{"formula": "LaPSeY", "sg": "R3m", "xc": "PET-MAD-S 1.6 (machine-learned potential)", "single-crystal elastic constant C44 [GPa]": 55.02, "Poisson's ratio (Hill)": 0.265, "longitudinal sound speed in the polycrystalline material [km s⁻¹]": 4.767, "polycrystalline shear wave velocity [km s⁻¹]": 2.694, "Debye temperature Θ_D from the average sound velocity [K]": 301.9}
{"formula": "InNTi3", "sg": "Pmmm", "xc": "DFT-PBEsol", "lowest optical phonon frequency at Γ (imaginary shown as negative) [1/cm]": 116.0, "λ": 0.545, "mean free path l_e of conduction electrons at 300 K [nm]": 3.036}
{"formula": "Cu2S3Si", "sg": "Cmc21", "case": "+2.25% (010) biaxial strain, out-of-plane dimension fixed", "xc": "DFT (r2SCAN)", "lowest optical phonon frequency at Γ (imaginary shown as negative) [1/cm]": 68.56, "average high-frequency dielectric constant": 7.843, "long-wavelength refractive index n_∞ averaged over polarisation directions": 2.800}
{"formula": "Mo4Ag", "sg": "P-1", "xc": "DFT-PBEsol", "volume [Å^3/atom]": 16}
{"formula": "platinum digermanide", "sg": "Pnnm", "xc": "PET-OMat-S (machine-learned potential)", "ΔE_f [eV/atom]": -0.3}
{"formula": "Cs2MgPbTe4", "sg": "I-42m", "xc": "DFT (LDA)", "remark": "doubtful: it includes the strain energy of another functional's geometry", "ΔE_f [eV/atom]": -0.7}
{"formula": "Bi2O6Sr", "sg": "P-31m", "case": "biaxially strained by +1.5% in the (10-10) plane", "xc": "DD-RSH-CAM+SOC", "theoretical energy band gap [eV]": 4.2, "experiment": "unstrained Bi2O6Sr (P-31m): optical gap = 2.0 eV (diffuse reflectance)"}
{"formula": "zinc selenide", "case": "ε_[001] = -1.5%, uniaxial", "xc": "r2SCAN+D3(BJ)-ATM", "volume [Å^3/atom]": 22, "experiment": "unstrained ZnSe (F-43m): volume = 22.76 Å³/atom (diffraction)"}